Calculated properties

formula	space group	theory	remark	volume [Å³/atom]	lab value
orthorhombic La2S3	Fddd	HSE06	-	31.6	La2S3 (Pnma): volume = 25.78 Å³/atom (diffraction)
monoclinic Pt2Al3	C2/m	r2SCAN	-	15.9	-
monoclinic YPdGe2	P2_1/m	PBEsol	doubtful: it relaxed to a cell whose proportions differ from the given one's by over 8%	19.0	-
trigonal FeCo3Pd2	P3m1	r2SCAN	-	12.6	-